DFT results

crystal & space group & method & result & measured \\
\hline
lutetium mercury fluoride LuHgF$_3$ & No. 221 & r2SCAN+rVV10 & density 8.72 g/cm³; energy relative to the most stable decomposition products 234 meV/atom; E$_{coh}$ 4.93 eV atom⁻¹ & - \\
intermetallic Cs$_2$Cd$_3$Pb & No. 194 & r2SCAN & density 6.27 g/cm³; energy relative to the most stable decomposition products 117 meV/atom; density of states at the Fermi level 0.52 per eV per atom & - \\
α-RuP4 & P21/c & r2SCAN & V/N 16 Å3/atom & RuP4 (P-1): volume 15.44 Å³/atom (diffraction) \\
TbCo2Ge2 & I4/mmm & PBE & V/N 16 Å3/atom & volume 16.00 Å³/atom (diffraction) \\
Ba$_4$B$_2$ON$_4$ & No. 12 & r2SCAN & net spin moment 0.0 μ_B/atom & - \\
LiNaGeO$_3$ & No. 12 & r2SCAN & net spin moment 0.0 μ_B/atom & - \\
InBaSe$_2$Br & No. 20 & HSE06 & calculated minimum direct energy gap 2.62 eV & - \\
K$_3$AsS$_4$ & No. 217 & r2SCAN & E$_{form}$ -1.0 eV atom⁻¹ & - \\